DFT results

Compound	Symmetry	System	observed	Functional	Remark	Result
CuO2F	C222_1	(001)-plane biaxial strain: -3%	-	rev-vdW-DF2	-	density of states N(E) averaged over approximately E_F ± 0.2 eV 0.197 states/eV per atom; E(ε) − E(0) 8.717 meV/atom; avg. in-plane stress (+ = tension) -3.995 GPa
Ag2CdGeS2Se2	Fmm2	-	-	evGW0@r2SCAN	-	computed energy band gap 1.09 eV
Pb2Zr3O8	C2/m	-	-	HSE06	-	shortest O nearest-neighbour distance 2.065 Å; maximum distance from O to its first-shell neighbors 2.324 Å
Ru2AgCu3	Amm2	uniaxial [001] strain of -1.5%	-	PBEsol	-	volume per atom 13.1 Å³ per atom
Cd4S2SeTe	P3m1	uniaxial [0001] strain of -2%	-	Stillinger-Weber (force field)	without LO-TO splitting	highest Γ-point phonon frequency 363 cm-1
MoSi3C4	Fmm2	Aem2 order	-	RPA@PBEsol	doubtful: it includes the strain energy of another functional's geometry	E − E(Pmm2 ordering) 85.92 meV/atom
PtCo5	P-62m	-	-	PET-OMat-S (machine-learned potential)	-	elastic tensor component C44 79.46 GPa; polycrystalline Poisson's ratio ν (Hill average) 0.251; aggregate compressional wave velocity V_P 4.817 km s⁻¹; polycrystalline transverse sound velocity 2.777 km s⁻¹; elastic Debye temperature θ_D 404.2 K
W5Mo7	P2/m	(001)-plane biaxial strain: -2%	-	r2SCAN	-	maximum distance from Mo to its first-shell neighbors 2.785 Å; out-of-plane strain normal to (001) 1.865 %
TaMoAsSb	Imm2	-	-	PBEsol	-	volume per atom 18.3 Å³ per atom
TiFeAs	P-62m	-	-	PBEsol+DMFT	-	largest screened d-shell local moment in the paramagnetic phase 0.529 μB; largest unscreened (instantaneous) d-shell local moment 1.795 μB; quasiparticle mass renormalization 1.531
La4AsTe3	Cmmm	-	-	PET-MAD-S 1.6 (machine-learned potential)	-	lowest Γ-point phonon frequency excluding acoustic modes (imaginary reported as negative) 52.04 cm-1
C10H8N2S2	P2_1/c	under an applied pressure of 6 GPa	-	HSE06+D3	-	maximum distance from S to its first-shell neighbors 1.728 Å; ΔV/V -21.86 %
AuAgNi6In4	P3m1	-	-	r2SCAN	-	enthalpy of formation -0.01 eV per atom
Ba2Sc2O5	P4/mmm	under an applied pressure of 6 GPa	-	MS2	-	computed min. direct gap 1.724 eV
HfNAt	Pmmn	-	-	r2SCAN+D3(BJ)	-	bulk elastic modulus 44 GPa
La2Sc2HfZrPt4	C222	+6.75% shear strain between [100] and [001]	-	HSE06	-	density of states N(E) averaged over approximately E_F ± 0.2 eV 0.755 states/eV per atom; E(ε) − E(0) 17.55 meV/atom; shear stress σ_s 3.467 GPa
C30H12O4	P-1	under an applied pressure of 2 GPa	C30H12O4 (P-1): optical gap 2.2 eV (film, UV-vis absorption onset)	HSE06+D3(BJ)	-	computed min. direct gap 1.835 eV
ZrAu7	Fm-3m	-	-	PBEsol	-	lowest Γ-point phonon frequency excluding acoustic modes (imaginary reported as negative) 41.52 cm-1
orthorhombic BaSi2	Pnma	+2.4% biaxial strain in the (100) plane	BaSi2 (Pnma): a = 8.92, b = 6.75, c = 11.57 Å (diffraction, on the paper's own axes); unstrained BaSi2 (orthorhombic BaSi2 type, Pnma): density 3.68 g/cm³	r2SCAN	-	cell length a 8.863 Å; b-axis length 6.911 Å; unit cell dimension c 11.87 Å; crystal density 3.535 g cm⁻³; average nearest-neighbor distance 2.734 Å; shortest Si nearest-neighbour distance 2.392 Å
2H-YCuO2	P63/mmc	-2.4% biaxial strain in the (10-10) plane	-	PBEsol	-	E(ε) − E(0) 15.72 meV/atom; avg. in-plane stress (+ = tension) -6.734 GPa
Ba2PbAl	R3m	-	-	PBEsol	-	volume per atom 42.9 Å³ per atom
W4Ag	I4/m	-	-	HSE06	-	elastic tensor component C33 405.2 GPa; elastic tensor component C44 98.77 GPa; polycrystalline Poisson's ratio ν (Hill average) 0.362; aggregate compressional wave velocity V_P 4.661 km s⁻¹; polycrystalline transverse sound velocity 2.166 km s⁻¹; elastic Debye temperature θ_D 287.6 K
Ba4Bi2S	I4/mmm	-	-	MACE-MPA-0+D3(BJ) (machine-learned potential)	-	enthalpy of formation -1.18 eV per atom
RhPt5	Cmmm	at the lattice parameters of RhRu5	-	PBEsol	-	bulk elastic modulus 473 GPa
Mg3AuAg2	P4/mmm	-	-	LDA	-	density of states N(E) averaged over approximately E_F ± 0.2 eV 0.294 states/eV per atom
V2Ni12Si7	P-3	at the lattice parameters of Hf2Ni12Si7	-	PBEsol	-	density of states N(E) averaged over approximately E_F ± 0.4 eV 0.647 states/eV per atom; near-E_F spin polarization 7.47 %; largest local magnetic moment (spin contribution) 1.729 μB
HfZr2MoN4	C2	-	-	PBEsol	-	enthalpy of formation -1.51 eV per atom
Al2PSb	Fdd2	I-42d ordering	-	r2SCAN	-	volume per atom 24.6 Å³ per atom
sigma-Ta2Al	-	uniaxial [100] strain of +0.5%	-	EAM (force field)	-	E(ε) − E(0) 0.211 meV/atom; σ (uniaxial, tension positive) 0.744 GPa
NbVTi2O8	C222	-	-	r2SCAN	-	magnetic moment 0.17 Bohr magnetons per atom
In5P3Sb2	Imm2	+3% biaxial strain in the (001) plane	-	r2SCAN	doubtful: the gap is so narrow that the bands may be crossed or inverted	computed min. direct gap 0.046 eV
ZnAl2B6	P6_3/mmc	-	-	LDA	doubtful: it includes the strain energy of another functional's geometry	enthalpy of formation 0.05 eV per atom